Calculated properties

CsK$_{4}$CuO$_{2}$S in #123
functional: MACE-MPA-0 (machine-learned potential)
minimum optical phonon frequency ω$_{min}$ at the Γ point (imaginary modes negative): 26.36 1/cm

V$_{2}$MoS$_{5}$Te in #156
functional: rVV10
remark: without LO-TO splitting
ω$_{max}$(Γ): 428 1/cm

YZn$_{2}$Al in #166
functional: PET-MAD-S 1.6 (machine-learned potential)
remark: without LO-TO splitting
ω$_{max}$(Γ): 330 1/cm

Ni2CuSn in I4/mmm, -1% biaxial strain in the (001) plane
functional: GGA-PBEsol
remark: without LO-TO splitting
ω$_{max}$(Γ): 249 1/cm

BaCo2F6 in P-31m, +2.4% uniaxial strain along [11-20]
functional: PBEsol+DMFT
largest persistent d-electron local moment in the paramagnet: 2.934 μB
largest instantaneous d-shell moment m$_{inst}$: 2.945 μB

ordered TiNiGe$_{0.5}$Si$_{0.5}$ in #99
functional: PBEsol+DMFT
theoretical VBM–CBM gap: 0.00 eV

Ti$_{4}$AuSnC$_{2}$ in #187, fixed V$_{4}$AuSnC$_{2}$ cell
functional: rVV10
D(E) averaged from about 0.2 eV below to about 0.2 eV above E$_{F}$: 0.660 states/eV per atom

Li2ZnSiSe4 in I-4, on the lattice of Li2CdSiSe4
functional: r²SCAN
minimum optical phonon frequency ω$_{min}$ at the Γ point (imaginary modes negative): 73.17 1/cm

BeScAlSe$_{4}$ in #82, fixed BeGaAlSe$_{4}$ cell
functional: BEEF-vdW
theoretical VBM–CBM gap: 2.19 eV

CoPt$_{3}$ in #221, biaxially strained by +3% in the (001) plane, cell otherwise fixed
functional: HSE
total magnetic moment per atom: 0.87 μ_B/atom
measured: unstrained Co0.25Pt0.75 (Pm-3m): saturation moment per atom 0.61 μB

ordered CsMgP$_{0.5}$Sb$_{0.5}$ in #99
functional: TPSS
ΔH$_{f}$: -0.63 eV atom⁻¹

SrHg$_{3}$Ga in #107, -1.5% uniaxial strain parallel to [100]
functional: HSE
theoretical VBM–CBM gap: 0.00 eV

RbHCl2 in I4/mcm
functional: HSE
theoretical VBM–CBM gap: 6.74 eV

AgCuHgPbTe$_{4}$ in #82
functional: vdW-DF3-opt1
volume per atom: 32.6 Å^3/atom

MgCd2Hg2Se5 in I-4m2
functional: HISS
theoretical minimum direct energy gap: 1.311 eV
hole effective mass (harmonic mean over directions): 0.299 mₑ
modulus of rigidity (Hill average): 17.75 GPa
Young's modulus (Voigt–Reuss–Hill average): 48.02 GPa
elastic stiffness coefficient c$_{11}$: 83.92 GPa
elastic stiffness coefficient c$_{12}$: 32.39 GPa

TiIr$_{2}$Au in #123
functional: GGA-PBEsol
D(E) averaged from about 0.2 eV below to about 0.2 eV above E$_{F}$: 0.659 states/eV per atom
average electron speed at the Fermi level: 3.699 10⁵ m/s
modulus of rigidity (Hill average): 139.6 GPa
Young's modulus (Voigt–Reuss–Hill average): 358.4 GPa
elastic stiffness coefficient c$_{11}$: 414.0 GPa
elastic stiffness coefficient c$_{12}$: 196.6 GPa

Ge8S3SeTe4 in R-3m
functional: GGA-PBEsol
modulus of rigidity (Hill average): 44.81 GPa
Young's modulus (Voigt–Reuss–Hill average): 108.3 GPa
elastic stiffness coefficient c$_{11}$: 119.6 GPa
elastic stiffness coefficient c$_{12}$: 27.85 GPa
elastic stiffness coefficient c$_{13}$: 41.62 GPa
elastic stiffness coefficient c$_{33}$: 96.49 GPa

SnTiO$_{3}$ in #11
functional: r²SCAN
remark: doubtful
electron effective mass m*: 3.41 mₑ

ordered PbS$_{0.25}$Se$_{0.5}$Te$_{0.25}$ in #10
functional: r²SCAN
remark: without LO-TO splitting
ω$_{max}$(Γ): 164 1/cm

PbGeTe$_{4}$ in #97
functional: AM05
theoretical VBM–CBM gap: 0.00 eV

W$_{2}$TiSi$_{2}$C$_{5}$ in #156
functional: GGA-PBEsol
minimum optical phonon frequency ω$_{min}$ at the Γ point (imaginary modes negative): 29.27 1/cm

RbKS5 in Cm, on the lattice of RbKSe5
functional: GGA-PBEsol
remark: doubtful
relative permittivity ε$_{r}$ (electronic contribution, averaged over directions): 4.773
static refractive index n(0) averaged over directions: 2.185

LaAu$_{2}$Sn$_{2}$ in #139
functional: HSEsol
minimum optical phonon frequency ω$_{min}$ at the Γ point (imaginary modes negative): -37.75 1/cm

Sc2Zr2FeRuCo2 in I4mm, +2.4% biaxial strain in the (001) plane
functional: r²SCAN+rVV10
D(E) averaged from about 0.2 eV below to about 0.2 eV above E$_{F}$: 0.391 states/eV per atom
E$_{strained}$ − E$_{unstrained}$: 18.84 meV/atom
mean in-plane stress (negative in compression): 7.763 GPa

InAl4PAs4 in R3m, +2% biaxial strain in the (0001) plane
functional: GGA-PBEsol
remark: without LO-TO splitting
ω$_{max}$(Γ): 421 1/cm

BaAuGe$_{3}$ in #107, fixed BaIrGe$_{3}$ cell
functional: r²SCAN
average nearest-neighbor distance ⟨d$_{NN}$⟩: 2.743 Å
mean distance d$_{avg}$ of the 5 nearest atoms from the Au site: 2.582 Å

RePd$_{2}$ in #63
functional: HSE
theoretical VBM–CBM gap: 0.00 eV

LiSeO$_{3}$F in #12
functional: HSE06+D3(BJ)
remark: without LO-TO splitting
ω$_{max}$(Γ): 1042 1/cm

Co$_{2}$B in #140
functional: r²SCAN+rVV10
ΔH$_{f}$: -0.21 eV atom⁻¹

RuB in #71
functional: PET-OMat-S (machine-learned potential)
volume per atom: 10.3 Å^3/atom

ordered Hf$_{1.5}$Zr$_{0.5}$CN in #123
functional: MS0
D(E) averaged from about 0.2 eV below to about 0.2 eV above E$_{F}$: 0.205 states/eV per atom

CsK$_{3}$AuCl$_{3}$ in #221
functional: MACE-MPA-0 (machine-learned potential)
E$_{mix}$ (ref. K$_{4}$AuCl$_{3}$ and Cs$_{4}$AuCl$_{3}$, both Pm$\bar{3}$m): 22.92 meV/atom
Poisson's ratio (Voigt–Reuss–Hill average): 0.331
polycrystalline longitudinal elastic wave velocity v$_{l}$: 2.866 km s⁻¹
S-wave velocity of the polycrystalline material: 1.440 km s⁻¹
θ$_{D}$ from the mean sound velocity: 144.0 K